First-principles data

According to r2SCANh, MgCu2 (Fd-3m) has an enthalpy of formation of -0.12 eV atom⁻¹. When MgCu2 (Fd-3m) is measured, the formation enthalpy is -38.09 kJ/mol (calorimetry).
At the r2SCAN0 level, YbAgGe (P6̄2m) shows an enthalpy of formation of -0.62 eV atom⁻¹.